crystal, space group, system, functional, computed band gap [eV], lab value
ordered Sn0.5Si0.5O2, "C2, No. 5", -2% strain applied along the [001] axis, HSE06@PBE, 4.67, -
CuAu-ordered Ga0.5Al0.5N, "P-4m2, No. 115", -, HSE06, 4.14, -
MgGeNP, P3m1, +2% uniaxial strain along [11-20], HSE06@PBE, 1.91, -
10H-SiC, "P3m1, No. 156", ε_biax = +3.6% in the (0001) plane, HSE06@PBE, 2.67, unstrained SiC (phase not stated): band gap = 2.86 eV (indirect)
Ga2Al3As5, I-4m2, -, HSE06, 1.82, -
SnI2, "C2/m, No. 12", -, LDA, 1.55, "SnI2 (layered 2H-PbI2 type (1T) monolayer, P-3m1): band gap = 2.9 eV (monolayer, film, scanning tunnelling spectroscopy)"
Pb3WO5BrCl, Cmcm, -, PBE, 2.53, -
Al2SSe2, P3m1, at 3 GPa, HSE06, 0.96, -
NaLaTi2O6, "P4/mmm, No. 123", ε_biax = +1% in the (110) plane, PBE, 1.93, -
Ga2AlPAs2, "I-4m2, No. 119", ε_biax = -2.4% in the (100) plane, HSE06@PBE, 1.63, -
Ca4NSbBr2, I-4m2, at 1 GPa, optB86b-vdW, 1.33, -
Na2PdC2, "P-3m1, No. 164", -, HSE06@PBE, 1.61, "smallest direct gap = 2.09 eV (powder, diffuse reflectance)"
Ta3VO10, "Pm, No. 6", "under biaxial strain of +2% in the (001) plane, other dimensions fixed", PBEsol, 1.35, -
In2AlP3, "P3m1, No. 156", cell parameters taken from In2AlAs3, PBE, 0.40, -
BiNbTe4, "Imma, No. 74", ε_biax = +1% in the (010) plane, HSE06, 0.17, -
ScHf3, "P63/mmc, No. 194", "uniaxial ε_[0001] = +1.6%, ε⊥ = 0", PBE, 0.00, -
MnNi2Cl6, -, ultrathin sheet, HSE06, 3.69, -
AlInPAs, "R3m, No. 160", -, HSEsol, 1.74, -
GeBiInS4, I-4m2, -, TPSS, 0.00, -
In2GaAlO6, "P-6m2, No. 187", ε_biax = +2% in the (0001) plane, HSE06, 3.04, -
BaSb2O6, P-31m, -, HSE06@PBE, 4.72, -
CO2, P6222, at 12 GPa, AM05, 6.53, -
SnGeSeTe, R3m, -, r2SCAN+rVV10+SOC, 0.55, -
SrC2N2S2, "C2/c, No. 15", "under biaxial strain of -3% in the (001) plane, other dimensions fixed", PBEsol, 3.53, -